Computed values

When SiHBr (P21/m) is calculated with HSE06, the calculated band gap Eg is 2.9 eV. We ran r²SCAN on CO5Pb3 (Pnma, no. 62) and found that its calculated band gap Eg is 2.9 eV. When lithium hydroxide (P4/nmm, no. 129) is calculated with HSE06, the calculated band gap Eg is 6.0 eV. We ran HSE06 on Li2O8Ti3Zn (R3m, no. 160) and found that its calculated band gap Eg is 4.1 eV. We ran HSE06 on AsSe3Zn (R-3, no. 148) and found that its calculated band gap Eg is 1.8 eV. When LuCu3Se2I2 (R3m) is calculated with HSE06, the calculated band gap Eg is 1.8 eV. When ClNbO4 (P2_1, no. 4) is calculated with r2SCAN+rVV10, the calculated band gap Eg is 2.5 eV. We ran HSE06 on BrF3Zn2 (P2_1, no. 4) and found that its calculated band gap Eg is 4.5 eV. We ran HSE06 on GeSiAsH (Pnma) and found that its calculated band gap Eg is 1.8 eV. When H2B2P2O7 (C2) is calculated with HSE06, the calculated band gap Eg is 8.2 eV. We ran HSE06 on GeHLaMg (P-6m2, no. 187) and found that its calculated band gap Eg is 0.9 eV. We ran r2SCAN+rVV10 on Br2C2Ir2La3 (Immm, no. 71) and found that its calculated band gap Eg is 0.0 eV. We ran HSE06 on Ca2GeO6Ti (P2_1/c, no. 14) and found that its calculated band gap Eg is 4.0 eV. When IPd2Te2 (P-3m1, no. 164) is calculated with r2SCAN+rVV10, the calculated band gap Eg is 0.0 eV. We ran HSE06 on O6SiSrTe (P312, no. 149) and found that its calculated band gap Eg is 5.4 eV. When AgCl6LaPb (P3, no. 143) is calculated with r2SCAN+rVV10, the calculated band gap Eg is 3.7 eV. We ran HSE06 on K3SnS3 (R-3) and found that its calculated band gap Eg is 3.1 eV. We ran HSE06 on Sr2CdSb2 (Cmc21) and found that its calculated band gap Eg is 1.2 eV. When BaNa2Nb2O7 (I4/mmm, no. 139) is calculated with r²SCAN, the calculated band gap Eg is 1.9 eV. We ran G0W0 with spin-orbit coupling on LiS2Sb (R-3, no. 148) and found that its calculated band gap Eg is 2.3 eV. We ran HSE06 on CaH4MgNi (P2_13, no. 198) and found that its calculated band gap Eg is 2.9 eV. When BBrO3Pb2 (P321, no. 150) is calculated with r²SCAN, the calculated band gap Eg is 3.7 eV. As measured, it has a band gap of 3.33 eV (UV absorption edge). When cesium lead fluoride (R3c, no. 161) is calculated with DD-RSH-CAM with spin-orbit coupling, the calculated band gap Eg is 5.8 eV. When sodium hexafluorohafnate (P-31m, no. 162) is calculated with HSE06, the calculated band gap Eg is 9.7 eV.